First-principles data

tetragonal Nb₂MnAu₉ (P4/mmm) by GGA-PBEsol → spin polarization ratio near the Fermi energy -12.52 %, highest spin magnetic moment among all atomic sites 4.256 μB
rhombohedral PtCo₂Ni₂Al₅ (R3m) by HSEsol (remark: doubtful) → spin polarization ratio near the Fermi energy 31.37 %, highest spin magnetic moment among all atomic sites 1.550 μB
V4O9 (Pnma) by TM → spin polarization ratio near the Fermi energy 78.01 %, highest spin magnetic moment among all atomic sites 1.133 μB
tetragonal ErTiSi (P4/nmm), (110)-plane biaxial strain: +2.4% by HSEsol → spin polarization ratio near the Fermi energy 48.88 %, highest spin magnetic moment among all atomic sites 3.114 μB [expt.: ErTiSi (P4/nmm): ordered moment = 8.4 μB (for Er, give or take 0.5, at 2 K, by neutron diffraction, on a powder)]
rhombohedral Mg₂GdNi₉ (R3̄m) by LDA (VWN) (remark: doubtful) → spin polarization ratio near the Fermi energy 1.74 %
cubic Rb₂CsRuF₆ (Fm3̄m) by MN15-L → spin polarization ratio near the Fermi energy -100 %, highest spin magnetic moment among all atomic sites 0.877 μB
trigonal Na₃Li₃Zn₂NiO₆ (P31m) by r²SCAN → spin polarization ratio near the Fermi energy -99.99 %, highest spin magnetic moment among all atomic sites 1.554 μB
rhombohedral Nb₃CrN₄ (R3̄m) by GGA-PBEsol → spin polarization ratio near the Fermi energy 4.08 %
monoclinic Co₃RuNi₄Si₄ (Pm) by GGA-PBEsol → spin polarization ratio near the Fermi energy -7.69 %, highest spin magnetic moment among all atomic sites 0.286 μB
rhombohedral Co₃AsO₈ (R3̄m), pressure: 10 GPa by r²SCAN → spin polarization ratio near the Fermi energy -74.97 %, highest spin magnetic moment among all atomic sites 0.498 μB
CeRu2As2 (I4/mmm), -1% biaxial strain in the (001) plane by GGA-PBEsol → spin polarization ratio near the Fermi energy 39.60 %, highest spin magnetic moment among all atomic sites 0.297 μB, E_strained − E_unstrained 3.234 meV/atom, average in-plane stress (tensile positive) -2.800 GPa
orthorhombic YbFeO₃ (Pnma) by GGA-PBEsol → spin polarization ratio near the Fermi energy -66.17 %, highest spin magnetic moment among all atomic sites 2.358 μB
rhombohedral RbPrSe₂ (R3̄m), (101̄0)-plane biaxial strain: +2.4% by GGA-PBEsol → spin polarization ratio near the Fermi energy 100 %, highest spin magnetic moment among all atomic sites 1.950 μB, average in-plane stress (tensile positive) 1.401 GPa
trigonal VPt₃Se₆Te₂ (P3m1), +2% [112̄0] uniaxial strain by DFT-LDA → spin polarization ratio near the Fermi energy 45.81 %, highest spin magnetic moment among all atomic sites 1.531 μB
RuPd2Au6 (Immm) by GGA-PBEsol → spin polarization ratio near the Fermi energy -52.17 %
rhombohedral Co₂RuAl₄ (R3m) by r²SCAN → spin polarization ratio near the Fermi energy -13.44 %, highest spin magnetic moment among all atomic sites 1.818 μB